DFT results

MACE-MPA-0 (machine-learned potential) predicts that Sr2TiNbO6 (#87) ((001)-plane biaxial strain: +1.5%) has a volume of 13 Å³ per atom.

MACE-MPA-0 (machine-learned potential) predicts that SrPbHf2O6 (#107) has a volume of 14 Å³ per atom.

PBE gives Ti3NbNi2Al6 (#10) a volume of 15 Å³ per atom.

PET-OMAD-S+D3(BJ) (machine-learned potential) gives wurtzite AlN ((0001)-plane biaxial strain: +0.75%) a volume of 10 Å³ per atom. When unstrained AlN (P63mc) is measured, the volume is 10.43 Å³/atom (diffraction).

PBE gives VWO5 (#31) (opposite spins on successive (001) layers) a volume of 13 Å³ per atom.

SevenNet-0 (machine-learned potential) gives NaTlSb2Se4 (#12) (uniaxial [001] strain of -1%) a volume of 28 Å³ per atom.

revTPSS gives ordered Sn0.25Si0.25Ge0.5 (#160) (uniaxial [0001] strain of +1.6%) a volume of 25 Å³ per atom.

PBEsol predicts that ordered Mg0.4Zn0.6O (#44) has a volume of 12 Å³ per atom.

MACE-MPA-0 (machine-learned potential) predicts that ordered In0.2Ga0.6Al0.2As (#5) (ordering with C2 symmetry, 40% of pairs unlike) has a volume of 25 Å³ per atom.

PBEsol predicts that YAl3O6 (R3) (+2.4% uniaxial strain along [0001]) has a volume of 10 Å³ per atom.

PBEsol gives Ga2AlSbAs2 (#156) a volume of 25 Å³ per atom.

MACE-MPA-0 (machine-learned potential) predicts that AuAg9In2 (#123) has a volume of 19 Å³ per atom.

non-SCC DFTB (tight binding) predicts that beta-quartz SiO2 (uniaxial [1-100] strain of -1.5%) has a volume of 13 Å³ per atom. In experiments on unstrained SiO2 (P6222), the volume is 13.23 Å³/atom (diffraction).

PBE predicts that Ca2Cu6P5 (#139) ((001)-plane biaxial strain: -1%) has a volume of 15 Å³ per atom.

PET-OMat-S (machine-learned potential) predicts that ordered Ba0.5Sr0.5TiO3 (#123) (uniaxial [001] strain of +0.5%) has a volume of 13 Å³ per atom.

PBEsol gives B2 AuTi (#221) a volume of 17 Å³ per atom. Experimentally, it has a volume of 17.23 Å³/atom (diffraction).